Calculated properties

Formula  Theory  Volume [Å^3/atom]  measured
trigonal BaSi2  PBEsol+D3(BJ)  23.7  volume 25.20 Å³/atom (diffraction)